Calculated properties

We ran PBE on hexagonal rhenium tetraboride (ReB4) in #194 and found that its a-axis length is 2.935 Å and its c lattice constant is 10.827 Å. When ReB4 (P63/mmc) is measured, a = 2.93, c = 10.815 Å (hexagonal, puckered boron layers linked by B2 dumbbells, 300 K, synchrotron powder XRD).
When niggliite (SnPt) is calculated with HSE06, the a-axis length is 4.122 Å and the c lattice constant is 5.471 Å. Experimentally, SnPt (P63/mmc) has a = 4.1, c = 5.432 Å (niggliite).
When K2Ca(CO3)2 in R-3m is calculated with vdW-DF3-opt2, the a-axis length is 5.385 Å and the c lattice constant is 17.773 Å. In the lab, it shows a = 5.38, c = 18.12 Å (bütschliite).
We ran HSE06 on alpha-germanium(II) sulfide and found that its a-axis length is 10.789 Å and its c lattice constant is 4.498 Å. Experimentally, it has a = 10.481, b = 3.646, c = 4.299 Å (diffraction, on the paper's own axes).
We ran r2SCAN0 on tetragonal Rh2VSn intermetallic in #139 and found that its a-axis length is 4.185 Å and its c lattice constant is 6.885 Å. When Rh2VSn (I4/mmm) is measured, a = 4.062, c = 7.291 Å (diffraction).
We ran revPBE+D3 on Mg2Pb in Fm-3m and found that its a-axis length is 6.757 Å. Experiment gives it a = 6.836 Å (antifluorite, 298 K).
When orthorhombic indium sesquitelluride (In2Te3) in #44 is calculated with revPBE+D3, the a-axis length is 4.333 Å, the b lattice parameter is 13.037 Å and the c lattice constant is 6.114 Å.
When B2 ScPt in Pm-3m is calculated with PBE, the a-axis length is 3.304 Å. Measurements on it find a = 3.268 Å (CsCl type).
We ran HSEsol on monoclinic tellurium(IV) chloride (TeCl4) in #15 and found that its a-axis length is 17.808 Å, its b lattice parameter is 10.667 Å, its c lattice constant is 15.973 Å and its angle between the a and c axes is 116.28 °.
We ran r2SCAN+rVV10 on SbF3 in Ama2 and found that its a-axis length is 7.207 Å, its b lattice parameter is 7.296 Å and its c lattice constant is 4.722 Å. Experiment gives it a = 7.26, b = 7.46, c = 4.95 Å (single crystal, single-crystal diffraction, on the paper's own axes).
We ran optB88-vdW on monoclinic barium strontium titanium oxide (Ba3Sr2Ti5O15) in #12 and found that its a-axis length is 16.847 Å, its b lattice parameter is 5.621 Å, its c lattice constant is 6.884 Å and its angle between the a and c axes is 105.79 °.
When trigonal magnesium dibromide (MgBr2) in #164 is calculated with optB88-vdW, the a-axis length is 3.856 Å and the c lattice constant is 6.257 Å. In experiments on it, a = 3.82 Å (CdI2 type).
We ran PBE on caesium bismuth bromide perovskite and found that its a-axis length is 8.204 Å and its c lattice constant is 10.113 Å. As measured, Cs3Bi2Br9 (P-3m1) has a = 7.969, c = 9.858 Å (trigonal (I), 300 K, powder XRD).
We ran B3LYP on D022 vanadium trialuminide and found that its a-axis length is 3.753 Å and its c lattice constant is 8.321 Å. As measured, VAl3 (I4/mmm) has a = 3.78, c = 8.322 Å (tetragonal).
We ran rVV10 on D03 trimanganese silicide and found that its a-axis length is 5.634 Å. In experiments on Mn3Si (Fm-3m), a = 5.72 Å (cubic AlFe3-type, powder, 300 K, X-ray diffraction).
When AlBr3 in P21/c is calculated with r2SCAN, the a-axis length is 7.591 Å, the b lattice parameter is 7.216 Å, the c lattice constant is 10.450 Å and the angle between the a and c axes is 97.00 °.
When chalcopyrite CuTlSe2 is calculated with HSEsol, the a-axis length is 5.805 Å and the c lattice constant is 11.753 Å. Experimentally, CuTlSe2 (I-42d) has a = 5.844, c = 11.65 Å (chalcopyrite, L.T., 298 K).
When β-cadmium tellurite is calculated with PBE, the a-axis length is 7.659 Å, the b lattice parameter is 14.668 Å and the c lattice constant is 11.275 Å. As measured, CdTeO3 (Pnma) has a = 7.458, b = 14.522, c = 11.046 Å (293 K, diffraction, on the paper's own axes).
We ran revPBE on beta-tungsten oxide (W10O29) and found that its a-axis length is 12.314 Å, its b lattice parameter is 3.813 Å, its c lattice constant is 24.021 Å and its angle between the a and c axes is 94.71 °. Measurements on W10O29 (P2/m) find a = 12.08, b = 3.782, c = 23.62 Å (polycrystal, powder X-ray diffraction, on the paper's own axes).
We ran PBEsol on MgZn2-type Os2Sc and found that its a-axis length is 5.164 Å and its c lattice constant is 8.454 Å. As measured, it has a = 5.179, c = 8.484 Å (hexagonal Laves C14, MgZn2-type, 300 K, powder XRD).
When beta-MgMoO4 in C2/m is calculated with BEEF-vdW, the a-axis length is 10.447 Å, the b lattice parameter is 9.466 Å, the c lattice constant is 7.123 Å and the angle between the a and c axes is 106.23 °.
When orthorhombic titanium(III) oxide chloride (TiOCl) in #59 is calculated with RPBE (remark: it relaxed far from the starting structure), the a-axis length is 3.302 Å, the b lattice parameter is 4.064 Å and the c lattice constant is 9.186 Å. As measured, it has a = 3.789 Å (orthorhombic layered, 293 K, powder x-ray diffraction, on the paper's own axes).
We ran PBEsol on hexagonal SmPd2Al3 intermetallic in #191 and found that its a-axis length is 5.383 Å and its c lattice constant is 4.187 Å. When it is measured, a = 5.397, c = 4.199 Å (single crystal, 20 K, single-crystal neutron diffraction).
When iron(II) metasilicate orthopyroxene is calculated with PBE0, the a-axis length is 5.291 Å, the b lattice parameter is 18.434 Å and the c lattice constant is 9.145 Å. Experimentally, it has a = 5.237, b = 18.418, c = 9.078 Å (297 K, diffraction, on the paper's own axes).
When cubic praseodymium hexaboride (PrB6) in #221 is calculated with revTPSS, the a-axis length is 4.124 Å. When PrB6 (Pm-3m) is measured, a = 4.13 Å (cubic, X-ray diffraction).
When ThCr2Si2-type Pd2BaAs2 in #139 is calculated with PBEsol, the a-axis length is 4.447 Å and the c lattice constant is 10.389 Å. In the lab, it shows a = 4.489, c = 10.322 Å (ThCr2Si2-type tetragonal, single crystal, 300 K, powder X-ray diffraction).
We ran LAK on cubic zinc chromite (ZnCr2O4) in #227 and found that its a-axis length is 8.409 Å. When ZnCr2O4 (Fd-3m) is measured, a = 8.32 Å (spinel).
We ran BLYP on monoclinic potassium lutetium double tungstate and found that its a-axis length is 11.096 Å, its b lattice parameter is 10.464 Å, its c lattice constant is 7.694 Å and its angle between the a and c axes is 131.71 °. When it is measured, a = 10.576, b = 10.214, c = 7.487 Å (single crystal, single-crystal X-ray diffraction, on the paper's own axes).
We ran revPBE on monoclinic dibarium titanate and found that its a-axis length is 6.274 Å, its b lattice parameter is 7.804 Å, its c lattice constant is 12.131 Å and its angle between the a and c axes is 117.67 °.
We ran LDA on D019 YAl3 in P63/mmc and found that its a-axis length is 6.150 Å and its c lattice constant is 4.557 Å. Experiment gives it a = 6.299, c = 4.584 Å (hexagonal, low-temperature).
We ran MS2 on A15 trivanadium silicide and found that its a-axis length is 4.673 Å. Measurements on it find a = 4.726 Å (Cr3Si type, annealed).
When beryllonite (sodium beryllium phosphate) in #14 is calculated with r2SCAN0, the a-axis length is 8.076 Å, the b lattice parameter is 7.747 Å, the c lattice constant is 16.228 Å and the angle between the a and c axes is 119.78 °.